1. Ca₂Ag₃ in No. 164: HISS atomic volume 27.6 Å³/atom
2. CsLi₂F₃ in No. 139: r²SCAN+SOC atomic volume 13.4 Å³/atom
3. Mg2CdHgSe4 in I-4: hybrid DFT (HSE06) atomic volume 27.7 Å³/atom
4. ordered Zr₀.₅Ti₀.₅C in No. 164: DFT (PBEsol) atomic volume 11.2 Å³/atom
5. MgIr3 in Imm2: hybrid DFT (HSE06) formation energy per atom -0.29 eV atom⁻¹
6. Li₂TlSbO₄ in No. 121: DFT (PBEsol) hole effective mass (harmonic mean over directions) 1.147 m0, G_VRH 13.30 GPa, Young's modulus E in the Hill approximation 36.84 GPa, second-order elastic constant C11 89.21 GPa, second-order elastic constant C12 45.33 GPa
7. FeGa₂ in No. 70: DFT (r2SCAN) D_calc 8.440 g/cm³, mean distance to the closest neighbouring atom 2.472 angstrom, a 4.610 angstrom, b lattice parameter 7.930 angstrom, cell length c 8.407 angstrom, mean Ga–neighbor distance (10 nearest neighbors) 2.590 angstrom
8. IrPS in No. 198: GW (G₀W₀@HSE06) calculated VBM–CBM gap 2.48 eV
9. Ba2SbH in P4/nmm: PET-MAD-S 1.6 (machine-learned potential) second-order elastic constant C44 15.34 GPa, VRH Poisson's ratio 0.217, longitudinal sound speed in the polycrystalline material 3.402 km/s, isotropic aggregate VS 2.046 km/s, ΘD (elastic) 211.8 K
10. CdPtAgAu₅ in No. 71: DFT (r2SCAN) D(E) averaged from about 0.4 eV below to about 0.4 eV above EF 0.306 states/eV per atom, max. Γ phonon freq. (computed cell) 162.7 cm-1, alloy formation enthalpy from the I4/mmm parent compounds Pt₂AgAu₅ and Cd₂AgAu₅ -3.790 meV per atom
11. Li₂YAlSeS₃ in No. 6, lattice fixed to that of Li₂YScSeS₃: M06-HF calculated min. direct gap 7.125 eV
12. TaNbMn2 in P4/mmm: BEEF-vdW compression modulus 230 GPa
13. CdIn₂SiAs₃P in No. 8: hybrid DFT (HSE06) atomic volume 25.5 Å³/atom
14. ordered GaP₀.₇₅As₀.₂₅ in No. 215, lattice fixed to that of Ga₄P₃Sb: hybrid DFT (HSE06) calculated min. direct gap 1.829 eV
15. MgLiVO₄ in No. 63, at 5 GPa: hybrid DFT (HSE06) calculated VBM–CBM gap 5.17 eV; vs observed: MgLiVO4 (Cmcm) at ambient pressure: band gap 3.43 eV (powder, UV-Vis diffuse reflectance)
16. Y₃PdAg₂ in No. 123: PBEsol+DMFT maximum long-time d-shell magnetic moment in the paramagnetic phase 0.020 μ_B, highest instantaneous on-site magnetic moment of the d electrons 0.744 μ_B, m*/m_band 1.002